DFT results

## rhombohedral double perovskite Ba2BiTaO6, Co at the Ta position, 1 out of 4
PBEsol results
remark: doubtful: the moment doesn't fit the electron count, so bands are partly filled on this k-mesh
calculated widest gap near the Fermi level: 0.431 eV
calculated gap between filled and empty levels: 0.000 eV
lab value: Ba2BiTaO6 (R-3): band gap 3.2 eV (film, 40 nm, optical absorption)

## ScCuS2 (P3m1, no. 156)
vdW-DF2 results
volume: 19.9 Å³ per atom
lab value: volume 18.40 Å³/atom (diffraction)

## Cs2V5O13 (I4mm), Cl substituting for O (site 4 of 4), 1 in 26
r2SCAN+D3(BJ) results
net spin moment of the cell: 3 μB
largest spin moment on one atom: 0.750 μB

## Rb2TeSe2 (Cmc21), (110) surface, 6.3 Å film
HSE06 results
surface energy: 0.14 J/m²

## Ga2AlB3As6 (Cm, no. 8), neutral B interstitial, 48-atom cell, chemical potentials of the pure elements
r2SCAN+D3(BJ) results
remark: doubtful: it includes the strain energy of another functional's geometry
formation energy: 2.78 eV

## TiFeNiAl (F-43m, no. 216)
r2SCAN+rVV10 results
density of states within about 0.4 eV of the Fermi level: 0.431 states/eV per atom
spin polarisation near the Fermi level: 57.05 %
largest spin moment on one atom: 1.149 μB

## Ti2Ta4Nb (P-1), (010) surface, 18.3 Å film
vdW-DF3-opt2 results
density of states within about 0.2 eV of the Fermi level: 1.484 states/eV per atom

## La3TaO7 (P-1), N substituting for O (site 6 of 7), 1 in 28
PBEsol results
net spin moment of the cell: 1 μB

## RbMnVBr6 (P312, no. 149)
vdW-DF-cx results
density of states within about 0.2 eV of the Fermi level: 0.795 states/eV per atom
spin polarisation near the Fermi level: 100 %
largest spin moment on one atom: 4.545 μB

## Y3PtZn2 (P-3m1, no. 164)
PBEsol results
volume: 21.2 Å³ per atom

## CuGaSe2 (I-42m)
PET-MAD-S 1.6 (machine-learned potential) results
bulk modulus: 31 GPa
lab value: CuGaSe2 (chalcopyrite, I-42d): bulk modulus 71 GPa

## In3GaAl2AsSb5 (P1, no. 1)
HSE06 results
density: 5.185 g/cm³
mean distance to the nearest neighbour: 2.630 Å
lattice constant a: 6.271 Å
lattice constant b: 7.661 Å
lattice constant c: 8.876 Å
mean distance from Ga to its 4 nearest neighbours: 2.665 Å

## Ba2IrO4 (I4/mmm, no. 139), Ca at the Ba position, 1 out of 10
HSE06 results
substitution energy: 0.16 eV

## AgAu3Hg2O8 (P-1, no. 2)
r²SCAN results
density: 11.03 g/cm³
mean distance to the nearest neighbour: 2.062 Å
lattice constant a: 6.003 Å
lattice constant b: 6.026 Å
lattice constant c: 6.630 Å
mean distance from Ag to its 4 nearest neighbours: 2.018 Å

## La3Pd2Ge4 (C2/m)
PET-MAD-S 1.6 (machine-learned potential) results
volume: 23.0 Å³ per atom

## Fe2NiAl3 (P4/mmm, no. 123)
r²SCAN results
density of states within about 0.4 eV of the Fermi level: 0.684 states/eV per atom
spin polarisation near the Fermi level: -57.67 %
largest spin moment on one atom: 0.586 μB

## Ti2WRu(110) slab (P4/mmm, no. 123), 10.9 Å slab
WC results
density of states within about 0.2 eV of the Fermi level: 1.140 states/eV per atom

## rhombohedral lanthanum gallium oxide, Eu at the La position, 1 out of 8
r²SCAN results
net spin moment of the cell: 6 μB

## AlBN2 (R3m), (11-20) surface, 7.1 Å film
SCAN+rVV10 results
ionization potential: 5.05 eV

## La2InBi5 (Cmmm, no. 65), Hg at the In position, 1 out of 4
HSE06 results
density of states within about 0.4 eV of the Fermi level: 0.502 states/eV per atom

## Ti3MnPd4 (P4/mmm, no. 123), neutral Ti-site vacancy (8-fold site), 32-atom cell, chemical potentials of the pure elements
r²SCAN results
remark: doubtful: it includes the strain energy of another functional's geometry
formation energy: 2.29 eV

## magnesium telluride (R-3m, no. 166), neutral He interstitial, in the magnesium-rich limit, using a cell of 28 atoms
SevenNet-0 (machine-learned potential) results
remark: doubtful: it includes the strain energy of another functional's geometry
formation energy: -0.31 eV

## ScCu2O4 (C2/c, no. 15)
HSE06 results
largest spin moment on one atom: 0.680 μB

## Hf2SnS5Se (Cm), sheet, 1 layer
HSE06+D3(BJ) results
ionization potential: 6.89 eV